Calculated properties

Ba2Cu(AsO4)2 (space group C2/m) by DFT-r2SCAN → magnetization M 0.0 Bohr magnetons per atom
Zn2SnGeAs4 (space group I-4, #82) by TASK → calculated smallest vertical gap minus fundamental gap at the TASK level 0.00 eV
Y4CoGa3 (space group Pmm2, #25) by DFT-r2SCAN → incompressibility 68 GPa
Mn3WO6 (space group R-3, #148), temperature: 300 by Boltzmann equation in PET-OMat, on a structure that the potential relaxed and DFT didn't (remark: without scattering by spins) → directionally averaged lattice contribution to the thermal conductivity at 300 K (MLFF + BTE) 1.96 W m⁻¹ K⁻¹, BTE-calculated κ_latt in the direction of easiest heat flow at 300 K (ML interatomic potential) 2.00 W m⁻¹ K⁻¹, lattice thermal conductivity along the least conductive direction at 300 K (BTE, machine-learned potential) 1.88 W m⁻¹ K⁻¹, highest-to-lowest directional ratio of lattice thermal conductivity κ_l at 300 K obtained by solving the BTE with a machine learning potential (MLP) 1.07, κ_L,avg (300 K, isotopically pure, BTE, MLIP) 1.96 W m⁻¹ K⁻¹, lattice contribution to the a-axis thermal conductivity at 300 K (MLFF + BTE) 2.00 W m⁻¹ K⁻¹
NdTbS3 (space group Pnma, #62) by DFT-r2SCAN → largest principal value of the r2SCAN BTE lattice thermal conductivity tensor at 300 K 4.08 W m⁻¹ K⁻¹
Zn2SiSe4 (space group I-42m, #121) by DFT-HSE06 → magnetization M 0.0 Bohr magnetons per atom
Heusler Fe2MnGe (110) by DFT-r2SCAN → WF 4.4 eV
BaMn3Ti18O38 (space group R-3) by r2SCAN+U → volume per atom 11 Å³/atom; vs experimental value: volume = 10.95 Å³/atom (diffraction)
TiCo4Al3 (space group R-3m, #166) by DFT-r2SCAN → rms Fermi velocity 4.21 10⁵ m/s, plasma frequency ω_p along a 3.58 eV, ω_p (E ∥ b) 3.58 eV, plasma frequency ω_p along c 3.17 eV
shandite (Ni3Pb2S2) by DFT-r2SCAN → volume per atom 18 Å³/atom; vs experimental value: volume = 17.51 Å³/atom (diffraction)
BaNd2NiO5 (space group Immm, #71) by r2SCAN+U, at 300 K with vibrations → mean atomic volume at T = 300 K including lattice vibrations from r2SCAN with a Hubbard U correction 15.09 Å³/atom; vs experimental value: volume = 14.70 Å³/atom (diffraction)
Cu2ZnO4 (space group I4_1/amd, #141) by DFT-r2SCAN → G-modulus 40 GPa, modulus of elasticity 105 GPa
Ni4Sb3Se5 (space group R3, #146) by r2SCAN, intrinsic part, bands filled at 300 K → unconventional spin Hall conductivity (r²SCAN, spin polarisation along the spin flow) 254 ħ/e S/cm, r2SCAN SHC 188 ħ/e S/cm
ZnAlSbTe (space group R3m, #160) by DFT-r2SCAN → mass per unit volume 4.88 g/cm^3, signed distance to the hull of all other phases (positive above) 9 meV/atom, crystal binding energy relative to isolated atoms 2.88 eV atom⁻¹
fcc Sn by DFT-PBEsol → mass per unit volume 7.44 g/cm^3, signed distance to the hull of all other phases (positive above) 26 meV/atom, DOS at the Fermi level 0.53 per eV per atom; vs experimental value: Sn (white tin (β, body-centred tetragonal), I41/amd): density = 7.3 g/cm³
Gd2HfO5 (space group Cmcm, #63) by DFT-r2SCAN → largest atomic magnetic moment 6.83 μ_B, saturation magnetic polarisation J_s 0.00 T, min(E_non-FM) − E_FM -4 meV per magnetic atom